Computed values

Within DFT-PBEsol, the (100) surface of CdHgS2 (Pca21) (3.6 Å film) is found to have an electron affinity of 4.13 eV.

Within HSEsol, Ga1 Sb2 Sc1 Se1 Te5 (#6) is found to have a theoretical band gap of 1.14 eV.

disodium acetylide(110) (#142) (9.6 Å thick) was studied in HSE06@PBE, where its electron affinity equals 1.27 eV.

Within DFT-PBE, the (100) surface of HfNiGe2 (Pmn21) (3.9 Å film) (remark: doubtful: it includes the strain energy of another functional's geometry) is found to have a surface energy of 1.08 J/m².

S on the N site (SN) (site 2 of 2) in B3 N2 P1 (#156) (sublattice concentration 1/8) was studied in MACE-MPA-0 (machine-learned potential), where its substitution energy equals 1.85 eV.

Ag11 Cu1 Sn4 (#42) was studied in vdW-DF-cx, where its density of states within about 0.4 eV of the Fermi level equals 0.275 states/eV per atom.

Within DFT-PBEsol, demicheleite-(I) (bismuth thioiodide) is found to have a theoretical smallest direct gap of 1.676 eV. Experiment gives it a smallest direct gap of 1.63 eV (room-temperature photoluminescence peak).

A neutral missing Ni atom (VNi) (site 2 of 8) in ordered Ni₂Ge₀.₂₅Si₀.₇₅ (#6) (24-atom supercell, referenced to the pure elements) was studied in DFT-PBE (remark: doubtful: it includes the strain energy of another functional's geometry), where its formation energy equals 0.91 eV.

Within DFT-PBEsol, the (100) surface of RhCuAl4 (I422) (12.0 Å film) is found to have a work function of 4.28 eV.

Si on the Ga site (SiGa) (site 3 of 3) in ordered Ga₁.₅Al₀.₅O₃ (#8) (sublattice concentration 1/9) was studied in DFT-PBEsol, where its substitution energy equals -0.59 eV.

Within DFT (LDA), zincblende Si₀.₅Ge₀.₅ is found to have a volume of 20.6 Å³ per atom.

Mo1 Si6 Ti2 (#21) was studied in PET-MAD-S 1.6 (machine-learned potential), where its formation energy equals -0.49 eV per atom.

Within DFT-PBEsol, the (11-20) surface of BaNa2S2 (P-3m1) (13.6 Å film) is found to have a surface energy of 0.54 J/m².

Cd on the Na site (CdNa) in caustic soda (#57) (sublattice concentration 1/8) was studied in DFT-r2SCAN (remark: doubtful: it includes the strain energy of another functional's geometry), where its substitution energy equals 3.34 eV.

Within MACE-MPA-0+D3(BJ) (machine-learned potential), rutile hafnium dioxide is found to have a formation energy of -3.76 eV per atom. Measurements on HfO2 (phase not stated) find a formation enthalpy of -1118 kJ/mol (298 K).

Ag2 Pd1 Sn1 (#59) was studied in PET-MAD-S 1.6 (machine-learned potential) (remark: without LO-TO splitting), where its highest zone-center phonon equals 168 cm⁻¹.

Within DFT-PBEsol, Al substituting for Cd in CdTe (P3m1) (1 in 18) is found to have a lattice constant a of 4.606 Å, a lattice constant c of 7.454 Å, a mean distance from the doped site to its 4 nearest neighbours of 2.681 Å and a change in volume per atom of 0.022 %.

Al1 Ga2 Sb3(112̄0) (#156) (6.6 Å thick) was studied in PET-MAD-S 1.6 (machine-learned potential), where its surface energy equals 0.62 J/m².

A neutral missing Al atom (VAl) (site 2 of 3) in Al3 As3 Ga2 P2 (#8) (30-atom supercell) was studied in DFT (LDA), where its net spin moment of the cell equals 0.925 μB and its largest spin moment on one atom equals 0.285 μB.

Within DFT-PBE, ordered Ge₀.₇₅Si₀.₂₅ (#186) is found to have a theoretical band gap of 0.19 eV.

Al4B4N4As3P (P-6m2) was studied in PBE+D4 (remark: doubtful: it includes the strain energy of another functional's geometry), where its energy of mixing from AlBNAs and AlBNP in the P-6m2 structure equals -3.559 meV/atom.

Within WC, a (100) film of Ag3Sn (about 7 Å thick) is found to have a work function of 4.53 eV.

Al2 B3 Ga1 N6 (#8) was studied in DFT-PBEsol, where its hole mass (harmonic mean over directions) equals 0.676 m_e, its shear modulus (Hill average) equals 140.8 GPa, its Young's modulus (Hill average) equals 355.8 GPa, its highest zone-centre vibration of the computed cell equals 1038 cm⁻¹, its energy of mixing from GaBN2 and AlBN2 in the R3m structure equals -2.503 meV/atom and its Poisson's ratio (Hill average) equals 0.263.

Within PET-OMAD-S (machine-learned potential), Ge3 Si2 Sn1 (#44) is found to have a volume of 23.4 Å³ per atom.